DFT results

* 1T-tantalum(IV) sulfide in #164, (0001) in-plane biaxial strain of +2.4%, no out-of-plane cell relaxation: DFT (LDA) (remark: without LO-TO splitting) highest Γ-point phonon frequency 371 1/cm [experiment: unstrained TaS2 (2H, P63/mmc): highest zone-centre phonon 404 cm⁻¹ (single crystal, 300 K, Raman spectroscopy)]
* V3CN2 in #46, constrained to the Ta3CN2 lattice: BEEF-vdW electronic density of states near the Fermi level (within about 0.4 eV) 0.469 states/eV per atom
* HfSc2B6 in #191: HSE12 calculated E_gap 0.00 eV
* V4GaGe in #123: DFT-PBEsol ΔEf -0.30 eV atom⁻¹